GeBi₂Se₂Te₂ (I-4m2); WC; average volume per atom: 30.7 Å^3/atom
TiTaSi₂ (P-6m2), +1.2% uniaxial strain parallel to [001]; revPBE; mean density of states in a window of roughly ±0.2 eV centred on E_F: 0.429 states/eV per atom; average band velocity magnitude at E_F: 6.444 10⁵ m/s
CdZnS₂ (P-4m2); DFT-PBE; average volume per atom: 22.9 Å^3/atom
La₂GeSiO₇ (Cm); DFT-PBE; mass density: 4.755 g/cm3; nearest-neighbor distance averaged over all atoms: 1.824 Å; cell length a: 7.373 Å; lattice parameter b: 9.632 Å; c: 4.922 Å; conventional unit-cell parameter β: 101.4 °
Ga₅P₄As (R3m), at 2 GPa; MACE-MPA-0+D3(BJ) (machine-learned potential); average volume per atom: 20.3 Å^3/atom
LaScTa₂O₈ (Cm), biaxially strained by +2% in the (001) plane; MACE-MPA-0 (machine-learned potential); E(ε) − E(0): 7.763 meV/atom; mean in-plane normal stress in the tension-positive convention: 4.390 GPa
Li₂MnFeO₄ (P2), -0.75% uniaxial strain parallel to [010]; optB88-vdW; magnetic moment per atom: 0.00 μB/atom
PbSnSSe (Pmm2), (001) in-plane biaxial strain of -2.25%, no out-of-plane cell relaxation; DFT-r2SCAN; E(ε) − E(0): 11.44 meV/atom; mean in-plane normal stress in the tension-positive convention: -3.061 GPa
α-MoB2 (P6/mmm); MACE-MPA-0 (machine-learned potential); average volume per atom: 8.8 Å^3/atom; vs experiment: volume 8.36 Å³/atom (diffraction)
cubic SrRuO3 (Pm-3m), at 2.5 GPa; PET-OMat-S (machine-learned potential); average volume per atom: 12.3 Å^3/atom; vs experiment: SrRuO3 (Pnma) at ambient pressure: volume 12.08 Å³/atom (diffraction)
clinoenstatite (MgSiO₃) (P2₁/c), biaxially strained by -0.8% in the (010) plane; DFT-r2SCAN; E(ε) − E(0): 1.085 meV/atom; mean in-plane normal stress in the tension-positive convention: -2.116 GPa
Ba2ScFeO5 (Imma); PBE+U; E_form: -2.99 eV atom⁻¹